Q: What does r2SCAN+rVV10 give for Ru1 Sc1 Si1 in P-62m?
A: The ΔEf is -0.97 eV atom⁻¹.

Q: What does GGA-PBE give for Mn2 Pt1 Ru1 in P4/mmm?
A: The ΔEf is -0.21 eV atom⁻¹.

Task: estimate the r²SCAN result for Ba1 Li7 Zn4 in P-3m1.
Answer: ΔEf -0.09 eV atom⁻¹

Task: estimate the HSE06+D3 result for As5 O18 Sb7 in Pc.
Answer: ΔEf -1.24 eV atom⁻¹

Q: What does r2SCAN+D4 give for WSF4 in I4mm?
A: The ΔEf is -2.32 eV atom⁻¹.

Task: estimate the r²SCAN result for Cd2(SO4)S in I-42d.
Answer: ΔEf -1.29 eV atom⁻¹

Q: What does r2SCAN+rVV10 give for Ni1 Yb1 in Pm-3m?
A: The ΔEf is -0.19 eV atom⁻¹.
As measured, Ni1 Yb1 (Pnma) has a formation enthalpy of -56 kJ/mol (direct reaction calorimetry).

Task: estimate the r2SCAN+rVV10 result for Br6 Na3 Sc1 in C2.
Answer: ΔEf -1.85 eV atom⁻¹